DFT results

crystal & space group & system & observed & method & remark & result \\
\hline
ordered Ta₀.₅Nb₀.₅Si & R3̄m, rhombohedral & - & - & DFT (PBEsol) & - & formation energy -0.17 eV/atom \\
LaPbAlNbO₆ & F4̄3m, cubic & -4.5% biaxial strain in the (001) plane & - & DFT (PBE) & - & atomic volume 11.8 Å³ per atom \\
KLaSiS4 & P21/m & -0.5% uniaxial strain along [100] & - & DFT (PBEsol) & doubtful & harmonic mean of the directional hole effective masses 0.623 m_0 \\
In4AlPAs4 & Cm & -1% biaxial strain in the (010) plane & - & HSE06@PBE & - & theoretical E_gap 0.89 eV \\
NbMoRuCo & Pmmm, orthorhombic & - & - & DFT (PBEsol) & - & theoretical E_gap 0.00 eV \\
CsCl-type AgLi & Pm3̄m, cubic & - & volume = 15.90 Å³/atom (diffraction) & r2SCAN meta-GGA & - & atomic volume 15.6 Å³ per atom \\
Cd₄P₆ICl & C2, monoclinic & - & - & DFT (PBE) & - & harmonic mean of the directional hole effective masses 0.517 m_0 \\
YMnNbO₆ & P312, trigonal & - & - & PBE+U & - & maximum site-projected spin moment 3.060 Bohr magnetons \\
Al₃RhN & Pm3̄m, cubic & - & - & PET-OMat-S (machine-learned potential) & without LO-TO splitting & highest phonon wavenumber at q = 0 (without LO–TO splitting) 583 cm^-1 \\
CuBi₂AlSe₅ & P3m1, trigonal & - & - & rVV10 & - & density of states within about 0.2 eV of the Fermi energy 0.083 states/eV per atom \\
Pt₂Al₃ & P3̄m1, trigonal & - & - & WC & - & density of states within about 0.2 eV of the Fermi energy 0.176 states/eV per atom \\
In₃GaSbAs₃ & R3m, rhombohedral & - & - & DFT (PBE) & - & atomic volume 29.7 Å³ per atom \\